Calculated properties

hexagonal CaTa4O11 in No. 182 by RPBE (remark: of the electrons alone, at long wavelengths) -> refractive index n 2.27, optical anisotropy Δn 0.0514
hexagonal BiTeCl in No. 186 by PBE0 -> length of lattice vector a 4.276 Å, length of lattice vector c 13.688 Å; vs experiment: a = 4.241 Å
SrAl2O4 in P21, on the r2SCAN structure by an optimally tuned hybrid with spin-orbit coupling -> calculated VBM–CBM gap 7.7 eV; vs experiment: optical gap = 6.5 eV (onset of fundamental absorption in VUV spectra)
La10OSe14 in I41/acd by LAK -> E_f -2.3 eV atom⁻¹